Computed values

## Au4Cu (R-3m), (10-11) surface, 5.0 Å film
PBE results
surface energy γ: 0.86 J m-2
experiment: Cu0.2Au0.8 (alloy): mean surface energy 1.14 J/m² (1123 K)

## WGeSi (Cmmm), (100) surface, 4.7 Å film
r2SCAN results
workfunction: 4.87 eV

## Ge2SbAsTe5 (P3m1)
r2SCAN results
remark: doubtful: it includes the strain energy of another functional's geometry
formation energy: -0.03 eV/atom

## monoclinic CdSnO3 (cadmium metastannate) (C2/m, no. 12), neutral vacancy on the O sublattice (next to 1 Cd and 2 Sn), 30-atom cell
WC results
computed width of the largest electronic gap close to EF: 1.002 eV
computed electronic gap between occupied and empty levels: 1.002 eV
experiment: undoped CdSnO3 (perovskite): band gap 3.0 eV

## rhombohedral WSSe (R3m, no. 160), sheet, 1 layer
WC results
computed bandgap: 1.85 eV
experiment: WSSe (R3m): optical gap 1.77 eV (film, 1 layer, 295 K, micro-photoluminescence peak)

## tetragonal CaGeN2 (I-42d, no. 122), (110) slab, 3.8 Å film
HSE06@PBE results
computed direct band gap: 2.695 eV

## tetragonal Al4CuRu (P4/nmm, no. 129)
PBE results
DOS within ~0.4 eV of EF: 0.436 states/eV per atom

## In3GaSe3S (P3m1), As substituting for S, 1 in 4
PBE+D4 results
remark: doubtful: the moment doesn't fit the electron count, so bands are partly filled on this k-mesh
total magnetic moment per cell: 0.551 Bohr magnetons
maximum site-projected spin moment: 0.122 Bohr magnetons

## orthorhombic CrVO4 (Cmcm), Mo substituting for V, 16.7% Mo
PBE results
unit cell dimension a: 5.619 Å
b lattice parameter: 8.397 Å
length of lattice vector c: 6.121 Å
average of the 4 shortest interatomic distances from the doping site: 1.798 Å
relative change in volume per atom: 1.404 %

## rhombohedral Cd2SSe (R-3m, no. 166), neutral S-on-Se antisite defect, 28-atom cell
PBEsol results
DOS within ~0.4 eV of EF: 0.119 states/eV per atom

## CsCl-type ruthenium monosilicide (Pm-3m, no. 221), (110) slab, 8.2 Å film
PBEsol results
DOS within ~0.2 eV of EF: 0.416 states/eV per atom

## α-cristobalite-like CO2 (P41212)
HSE03 results
computed direct band gap: 8.772 eV

## Ga5AlP6 (P1)
PET-OMAD-S (machine-learned potential) results
mean atomic volume: 20.2 Å^3/atom

## rhombohedral In2TeSe (R3m, no. 160), sheet, 1 layer
PBEsol+D3(BJ) results
remark: doubtful
CBM depth below vacuum: 3.73 eV

## tetragonal NiCu11Co2Pt2 (I4/mmm, no. 139)
PBE results
net magnetization: 0.24 μ_B/atom

## Mo4S2Se3Te3 (P3m1), Bi substituting for Te (site 1 of 3), 1 in 9
LDA results
computed electronic gap between occupied and empty levels: 0.000 eV

## monoclinic Al2B2As3Sb (Cm, no. 8), (010) slab, 3.7 Å film
PBEsol results
surface energy γ: 0.59 J m-2

## tetragonal Sn2Pb3SeTe4 (I4mm, no. 107), (100) slab, 6.7 Å film
r2SCAN results
ionization potential: 4.29 eV

## monoclinic SiGe (P2_1, no. 4)
PBEsol results
highest zone-center phonon frequency of the computed cell: 472.2 cm⁻¹
mixing energy relative to Ge and Si in the P43212 structure: 24.64 meV/atom

## Al2AsSb (R3m)
PBEsol results
electron band mass: 0.10 m_0

## monoclinic Hf3SSe5 (Cm, no. 8), sheet, 3 layers
PBE results
computed bandgap: 0.73 eV

## SnSi4 (C2/m), Mg substituting for Si (site 4 of 4), 1 in 24
PBE results
unit cell dimension a: 7.021 Å
b lattice parameter: 4.058 Å
length of lattice vector c: 16.72 Å
average of the 4 shortest interatomic distances from the doping site: 2.632 Å
relative change in volume per atom: 1.475 %

## tetragonal GaIn2P3 (I-4m2, no. 119), (100) slab, 4.0 Å film
PBE+D3(BJ) results
remark: doubtful: it includes the strain energy of another functional's geometry
surface energy γ: 0.73 J m-2

## BaCd2P2 (P-3m1), (10-11) surface, 6.9 Å film
RPBE results
ionization potential: 3.44 eV